DFT results

ordered GeSe₀.₅S₀.₅, atomically thin sheet
functional: HSE
theoretical bandgap: 1.54 eV

Cl1 Y1 in R-3m
functional: r2SCAN+D3(BJ)
theoretical bandgap: 0.00 eV

(001)-oriented tetragonal γ-LiAlO₂ surface, 7.8 Å film
functional: GGA-PBE
theoretical bandgap: 3.81 eV

As2 Ga6 In6 P1 Sb9 in P1
functional: r2SCAN+D3(BJ)
remark: doubtful: so small a gap may close between the k-points
theoretical bandgap: 0.08 eV

galena (PbS) in Fm-3m
functional: HSE
theoretical bandgap: 0.70 eV
lab value: band gap = 0.4 eV (galena)

RuIrCo in P3m1, (11-20) surface, 5.3 Å film
functional: DFT-LDA
theoretical bandgap: 0.00 eV

HfZrO4 in Pc
functional: AM05
theoretical bandgap: 3.75 eV

Bi1 Sb1 Se2 Te1 in R3m, atomically thin sheet, 2 layers
functional: DFT-LDA
theoretical bandgap: 0.48 eV
lab value: bulk Bi1 Sb1 Se2 Te1 (tetradymite solid solution, R-3m): band gap = 0.3 eV (77 K, scanning tunneling spectroscopy)

ordered Hg₀.₂₅Zn₀.₇₅S in P3m1
functional: HSE06@PBE
theoretical bandgap: 1.92 eV

Lu1 Se1, (110)-cut slab, about 10 Å thick, with Sc for the outermost Lu
functional: GGA-PBEsol
theoretical bandgap: 0.00 eV

SnPtS2Se2 in Pm, sheet, 3 layers
functional: PBE+D3(BJ)
theoretical bandgap: 0.57 eV

(11-20)-oriented Hg2 Mg1 S3 surface in P3m1, 4.1 Å film
functional: GGA-PBEsol
theoretical bandgap: 1.83 eV

ordered Sb₂S₁.₅Te₁.₅ in Cm, atomically thin sheet, 2 layers
functional: PBE+D3(BJ)
theoretical bandgap: 0.27 eV

skippenite (Bi₂Se₂Te), atomically thin sheet, 1 layer
functional: r2SCAN+D3(BJ)
theoretical bandgap: 1.48 eV
lab value: bulk Bi2Se2Te (alloy, R-3m): band gap = 0.25 eV (ARPES at 10-80 K)

Bi1 Sb3 Te6 in Pm
functional: r2SCAN+D4
theoretical bandgap: 0.16 eV
lab value: Bi1 Sb3 Te6 (alloy, R-3m): band gap = 0.17 eV (FTIR absorption edge)

(111)-oriented vacancy-ordered double perovskite Rb₂SnBr₆ surface, 6.1 Å film
functional: HSE06@PBE
theoretical bandgap: 2.84 eV